PET-OMat-S (machine-learned potential) gives Sc4YN5 (I4/mmm) (-0.5% uniaxial strain along [001]) a volume of 12.2 Å³/atom. EAM (force field) gives tetragonal NiAgZr2 (P4/mmm, no. 123) (remark: doubtful: it relaxed to a cell whose proportions differ from the given one's by over 8%; without LO-TO splitting) a top optical phonon of 224 cm-1. PET-OMat-S+D3(BJ) (machine-learned potential) predicts that trigonal MgSiN2 (P3m1, no. 156) (cell parameters taken from MgGeN2) has a shear modulus (Hill average) of 74.75 GPa, a Young's modulus (Hill average) of 177.1 GPa, an elastic constant C11 of 204.1 GPa, an elastic constant C12 of 57.95 GPa, an elastic constant C13 of 24.03 GPa and an elastic constant C33 of 222.8 GPa. Experiment gives unstrained MgSiN2 (Pna21) a shear modulus of 113 GPa (powder) and a Young's modulus of 281 GPa (ceramic). r²SCAN predicts that Zn3PbTe4 (P63mc) has a volume of 32.7 Å³/atom. PBE predicts that orthorhombic TiNbSi2 (Cmmm, no. 65) has a bulk modulus of 146 GPa. PET-OMat-S (machine-learned potential) gives cubic CsPbBr3 (Pm-3m) (+1.5% biaxial strain in the (111) plane) (remark: without LO-TO splitting) a top optical phonon of 70 cm-1. PBE0@PBE gives wurtzite SnC (biaxially strained by +1.5% in the (0001) plane) a theoretical band gap of 2.01 eV. r²SCAN predicts that tetragonal RuTiO4 (P-421m, no. 113) (uniaxial strain ∥ [001]: +1%, transverse dimensions constant) has a density of states within about 0.4 eV of the Fermi level of 0.477 states/eV per atom. MACE-MPA-0 (machine-learned potential) predicts that tetragonal Al2BiScO6 (P4/mmm, no. 123) (remark: without LO-TO splitting) has a top optical phonon of 848 cm-1. WC predicts that an atomically thin sheet of MoS2 (uniaxially strained in-plane by +1.5%, normal to a shortest lattice vector) has an electron affinity of 4.26 eV. MACE-MPA-0 (machine-learned potential) predicts that orthorhombic ZrSc2SrO6 (Pmc21, no. 26) has a shear modulus (Hill average) of 69.81 GPa, a Young's modulus (Hill average) of 182.3 GPa, a Poisson's ratio (Hill average) of 0.306, a longitudinal speed of sound in a polycrystal of 7.200 km/s, a transverse speed of sound in a polycrystal of 3.809 km/s and an elastic Debye temperature of 544.9 K. PBE gives CsBe2BO3F2 (R32) a density of 3.226 g/cm³, a mean distance to the nearest neighbour of 1.640 Å, a lattice constant a of 4.493 Å, a lattice constant c of 21.88 Å and a mean distance from the Cs site to its 6 nearest neighbours of 3.013 Å. In experiments on it, a = 4.439, c = 21.125 Å (single crystal). PBE predicts that cubic BiNa3 has an energy of formation of -0.37 eV/atom. In the lab, BiNa3 (hexagonal, P63/mmc) shows a formation enthalpy of -45.5 kcal/mol (298 K). SevenNet-0 (machine-learned potential) predicts that In2AlBi3 (P3m1) has a shear modulus (Hill average) of 10.03 GPa, a Young's modulus (Hill average) of 27.20 GPa, an elastic constant C11 of 45.93 GPa, an elastic constant C12 of 24.88 GPa, an elastic constant C13 of 23.36 GPa and an elastic constant C33 of 48.15 GPa. PET-MAD-S 1.6 (machine-learned potential) predicts that orthorhombic ordered Ta0.5Nb0.5HfGe2 (Pmmm, no. 47) (biaxially strained by -1.2% in the (001) plane) has an energy relative to the unstrained cell of 3.788 meV/atom and a mean in-plane stress, positive in tension of -2.779 GPa. PBEsol predicts that SrZr3O6 (R32) (at 10 GPa) has a volume of 12.3 Å³/atom. HSE06 predicts that a sheet of WSeTe (+3% biaxial strain in its plane) has a theoretical smallest direct gap of 1.425 eV. PBEsol gives RuPtPdNi (Pmmm) a density of 14.32 g/cm³, a mean distance to the nearest neighbour of 2.660 Å, a lattice constant a of 3.759 Å, a lattice constant b of 3.765 Å, a lattice constant c of 3.780 Å and a mean distance from the Ru site to its 12 nearest neighbours of 2.664 Å. PBE gives orthorhombic CoFe3B4 (Imm2, no. 44) a density of states within about 0.2 eV of the Fermi level of 0.518 states/eV per atom, a spin polarisation near the Fermi level of -55.76 % and a largest spin moment on one atom of 1.635 μB. GLLB-SC gives rhombohedral ordered MgZr0.5Ti0.5S3 (R3, no. 146) (-1% [11-20] uniaxial strain) a theoretical smallest direct gap of 2.363 eV. r²SCAN gives orthorhombic MoSeTe (Pmmn, no. 59) a hole mass (harmonic mean over directions) of 1.347 m_e. PBEsol gives orthorhombic Na2GeO2 (P212121, no. 19) a density of 3.389 g/cm³, a mean distance to the nearest neighbour of 2.033 Å, a lattice constant a of 4.982 Å, a lattice constant b of 6.367 Å, a lattice constant c of 9.303 Å and a mean distance from the Ge site to its 3 nearest neighbours of 1.874 Å. PBE gives rhombohedral Au3Rb3Sb2 (R-3m, no. 166) (uniaxial strain ∥ [0001]: -2.25%, transverse dimensions constant) (remark: doubtful) a mean electron mass of 0.37 m_e. PBEsol predicts that an atomically thin sheet of FeNiPBr (uniaxially strained in-plane by -0.8%, normal to a shortest lattice vector) has a transverse strain in the plane of 0.219 %. PBE+D3(BJ) gives rhombohedral Sn3S2Se4 (R3, no. 146) (at p = 0.5 GPa) (remark: doubtful) a mean electronic relative permittivity of 11.75 and a long-wavelength refractive index (mean over directions) of 3.428. PBEsol predicts that tetragonal InPS4 (I-4, no. 82) has an energy of formation of -0.39 eV/atom. PBEsol predicts that monoclinic Cd4PbTe5 (C2/m, no. 12) has a volume of 28.1 Å³/atom. PBE predicts that trigonal WSiC2 (P3m1, no. 156) has an energy of formation of 0.28 eV/atom. PBEsol gives CdZn3O4 (Cm) (+2% biaxial strain in the (100) plane, other dimensions held) an energy relative to the unstrained cell of 8.477 meV/atom and a mean in-plane stress, positive in tension of 5.296 GPa. PET-OMAD-S (machine-learned potential) gives Bi5SbAs6 (Cm) a volume of 27.1 Å³/atom. PBEsol predicts that tetragonal WS3 (P4/mbm, no. 127) has a density of 3.688 g/cm³, a mean distance to the nearest neighbour of 2.166 Å, a lattice constant a of 11.55 Å, a lattice constant c of 3.778 Å and a shortest distance from W to another atom of 2.122 Å. r²SCAN gives beta-Si3N4 (P63/m) (started as P63) (remark: without LO-TO splitting) a top optical phonon of 1069 cm-1. Experimentally, it has a highest zone-centre phonon of 1047 cm⁻¹ (Raman).